crystal, space group, system, theory, remark, result, measured
Nb4Co3IrPb4, P-43m, -, HISS, -, longitudinal speed of sound in a polycrystal 4.817 km/s; transverse speed of sound in a polycrystal 2.481 km/s; elastic Debye temperature 313.9 K, -
LaRuIrB2, I-4m2, -, LDA, doubtful: it includes the strain energy of another functional's geometry, energy of formation -0.54 eV/atom, -
In6Ti5, C2/m, "Ta_Ti (site 2 of 3), 1 out of 15", rev-vdW-DF2, -, density of states within about 0.4 eV of the Fermi level 0.823 states/eV per atom, -
ZrSHBr, R3m, -, r²SCAN+D3(BJ)-ATM, -, mean electron mass 0.95 m_e, -
ordered Hf0.75Zr0.25Se1.25Te0.75, P1, "Nb_Hf (next to 4 Se and 2 Te), 1 out of 6", LDA, doubtful: it includes the strain energy of another functional's geometry, substitution energy 1.70 eV, -
SnTiHf2S8, P2/m, -, SOGGA, doubtful: it includes the strain energy of another functional's geometry, energy of formation -1.19 eV/atom, -
Al2GaN3, P31m, "P_N (next to 2 Al and 2 Ga), 1 out of 18", DD-r²SCANH, -, calculated widest gap near the Fermi level 4.442 eV; calculated gap between filled and empty levels 4.442 eV, "Al2GaN3 (alloy, P63mc): band gap = 4.87 eV (film, optical transmittance and reflectance)"
(11-20)-oriented FeRaLiF6 surface, P312, 10.6 Å thin film, r²SCAN+rVV10, -, largest spin moment on one atom 4.167 μB, -
Nb4WCr3N4, P4mm, -, HSEsol, -, density of states within about 0.4 eV of the Fermi level 0.275 states/eV per atom, -
(1 0 0)-oriented CuYSb2 surface, P4/nmm, 8.5 Å thin film, r²SCAN, -, surface energy 0.81 J/m2, -
ordered MgTe0.25S0.75, Amm2, -, SOGGA, -, mean electron mass 0.25 m_e, -
GaIr6Ru, P4/mmm, "Co_Ru, 1 out of 4", r²SCAN, -, density of states within about 0.4 eV of the Fermi level 0.710 states/eV per atom; spin polarisation near the Fermi level 3.21 %; net spin moment of the cell 2.462 μB; largest spin moment on one atom 2.057 μB, -
Ti2IrSi2, P4/mbm, -, PBEsol, -, bulk modulus 195 GPa, -
PbGe5SSe5, Pm, -, PET-OMAD-S (machine-learned potential), -, volume 22.8 Å³/atom, -
MoCoP2, P63/mmc, -, r²SCAN, -, volume 13.1 Å³/atom, -
spinel zinc gallate, -, "Hf_Zn, 1 out of 8", HSE06, doubtful: it includes the strain energy of another functional's geometry, substitution energy 0.31 eV, -
Al5Cu2CoRu2, P4mm, "Fe_Co, 1 out of 4", r²SCAN, doubtful, lattice constant a 2.967 Å; lattice constant c 14.55 Å; mean distance from the doped site to its 14 nearest neighbours 2.686 Å; change in volume per atom 0.097 %, -
Pb5STe4, R-3m, "(11-20) surface, 6.7 Å film", r²SCAN, -, ionization energy 4.43 eV, -
Ta2SrBa3O9, P-3m1, "Ni_Ta, 1 out of 4", optPBE-vdW, -, net spin moment of the cell 1 μB; largest spin moment on one atom 0.175 μB, -
(11-20)-oriented NiCo2Ir surface, P-6m2, 6.5 Å thin film, LDA, doubtful: it includes the strain energy of another functional's geometry, surface energy 3.35 J/m2, -
GaZnZr4, P4/mcc, "neutral Vac_Zr, simulation box of 24 atoms", r²SCAN+D3(BJ)-ATM, -, density of states within about 0.4 eV of the Fermi level 1.024 states/eV per atom, -
Sn2InLa6, P-62m, -, r²SCAN, -, energy of formation -0.63 eV/atom, -
ZnCr4C2P, P-6m2, "Cd_Zn, 1 out of 4", HSE06, -, density of states within about 0.4 eV of the Fermi level 0.399 states/eV per atom; spin polarisation near the Fermi level 0.99 %; net spin moment of the cell 42.04 μB; largest spin moment on one atom 2.606 μB, -
Al3N2P, I-4m2, "neutral Vac_Al (next to 4 N), simulation box of 54 atoms", r²SCAN, -, calculated widest gap near the Fermi level 0.704 eV; calculated gap between filled and empty levels 0.000 eV, -
Sr3IrN3, P63/m, "(0001) surface, 5.2 Å film", r²SCAN, -, density of states within about 0.2 eV of the Fermi level 1.076 states/eV per atom, -
Zn3Cu3Au2, Pmmm, "neutral Vac_Au, relative to the pure elements, supercell of 32 atoms", N12, doubtful: it includes the strain energy of another functional's geometry, defect formation energy 1.38 eV, -
FeMn, P-6m2, "Mo_Fe, 1 out of 18", HSE06, -, substitution energy -1.08 eV, -
Zn2MgSe3, I-4m2, -, PBEsol, -, lowest optical phonon at the zone centre (negative if imaginary) 60.75 cm⁻¹, -
NbVO4, P-6m2, "neutral Nb_V, simulation box of 24 atoms", PBEsol+DMFT, -, largest lasting moment of a d shell in the paramagnet 0.701 μB; largest instantaneous moment of a d shell 1.732 μB, -
AgBS2, -, "(100) film, about 13 Å thick (on the ordered crystal's own axes)", PBEsol, -, ionization energy 5.72 eV, -
NiHfP, Pnma, "Y_Hf, 1 out of 8", N12, doubtful: it includes the strain energy of another functional's geometry, substitution energy 0.52 eV, -
IrRhZnAl, F-43m, "Ag substituting for Rh, 1 in 8", HSE06, doubtful, substitution energy 1.74 eV, -